First-principles data

Pd, at p = 10 GPa by r2SCAN => average DOS within approximately ±0.2 eV of the Fermi level 1.953 states/eV per atom, Fermi velocity averaged over the Fermi surface 3.056 10⁵ m/s, Drude plasma energy ħω_p averaged over directions 7.657 eV, direction-averaged ρλ 4.272 10⁻¹⁶ Ω m² [experimental value: Pd (Fm-3m) at ambient pressure: plasma energy 5.5 eV]
ZnMgO2 (space group P4/mmm) by PBE => bulk modulus B0 159 GPa
C (space group Fd-3m) by GW (G0W0 from PBE) => calculated Eg 5.56 eV [experimental value: band gap 5.48 eV (diamond, 298 K)]
GaSc3N4 (space group R-3m) by PET-OMAD-S (machine-learned potential) => directionally averaged lattice thermal conductivity κL at 300 K 9.860 W/(m·K), phonon thermal conductivity perpendicular to the c-axis at 300 K 12.19 W/(m·K), lattice thermal conductivity parallel to c (300 K) 5.193 W/(m·K), orientation-averaged phonon thermal conductivity at 300 K for isotopically pure material 9.894 W/(m·K)
L12 Al3Sc, at p = 10 GPa by r2SCAN => average DOS within approximately ±0.2 eV of the Fermi level 0.264 states/eV per atom, Fermi velocity averaged over the Fermi surface 8.615 10⁵ m/s, Drude plasma energy ħω_p averaged over directions 6.143 eV, direction-averaged ρλ 12.56 10⁻¹⁶ Ω m²
epsilon-TiH2 (space group I4/mmm) by PBEsol => room-temperature resistivity 23.9 μΩ cm [experimental value: TiH2 (Fm-3m): resistivity 71 μΩ cm (polycrystal, 298 K, AC impedance at 10 Hz)]
TiTaVC2 (space group R3m) by PBEsol => frequency of the lowest Γ-point optical mode (negative values denote imaginary frequencies) 111.6 1/cm
zinc-blende SnGe by LDA => average DOS within approximately ±0.2 eV of the Fermi level 0.060 states/eV per atom
strontiofluorite (SrF2), at p = 10 GPa by SCAN => electron band mass 0.52 m0
rock-salt ZrN (space group Fm-3m), -3% biaxial strain in the (001) plane by PBEsol => frequency of the lowest Γ-point optical mode (negative values denote imaginary frequencies) 466.1 1/cm, 300 K lattice-scattering resistivity in the basal plane 8.449 μΩ cm, phonon-limited electrical resistivity ρc at 300 K 13.27 μΩ cm, dimensionless electron–phonon coupling λel-ph 0.673, electronic MFP λe (T = 300 K) 6.970 nm [experimental value: unstrained ZrN (Fm-3m): electron–phonon coupling constant 0.6266 (by McMillan's formula); unstrained ZrN (fcc, Fm-3m): resistivity 21 μΩ cm]
In3Pd2 (space group P-3m1) by MS2 => average DOS within approximately ±0.2 eV of the Fermi level 0.275 states/eV per atom
zinc-blende AlP (space group F-43m), +3.6% shear strain between [110] and [001] by HSE06 => calculated Eg 2.11 eV [experimental value: unstrained AlP (zincblende, F-43m): band gap 2.45 eV (298 K, indirect)]
Al2PAs (space group P-4m2) by WC => harmonic average of the effective mass of holes over crystal directions 0.283 m0
spinel Ga2MgO4 by GLLB-SC => electron band mass 0.35 m0
AlInSc2N4 (space group Cmmm) by PET-OMat-S (machine-learned potential) => V/N 11.2 Å³/atom
VZrC (space group R3m) by PBE => enthalpy of formation -0.47 eV per atom
ZnTe by PBE+D3(BJ) => calculated Eg 1.22 eV [experimental value: band gap 2.2 eV (approximate)]
Al, -0.5% biaxial strain parallel to (110) by RPBE => calculated Eg 0.00 eV [experimental value: unstrained Al (Fm-3m): band gap 0 eV (a metal, no gap)]
WVC (space group Pmn2_1) by LDA (VWN) => calculated Eg 0.00 eV
NbTaB2 (space group P-6m2) by rSCAN => average DOS within approximately ±0.2 eV of the Fermi level 0.128 states/eV per atom
YKS2 (space group R-3m) by WC (remark: without LO-TO splitting) => highest-frequency Γ mode without LO–TO splitting 272 1/cm
SbAlN2 (space group R-3m) by r²SCAN+rVV10 => average DOS within approximately ±0.2 eV of the Fermi level 0.139 states/eV per atom
SnLi2 (space group P6_3/mmc) by PBEsol => frequency of the lowest Γ-point optical mode (negative values denote imaginary frequencies) -39.24 1/cm
VInBa2O6 (space group Fm-3m) by HSEsol => calculated smallest valence-to-conduction band gap at the same k-point 3.115 eV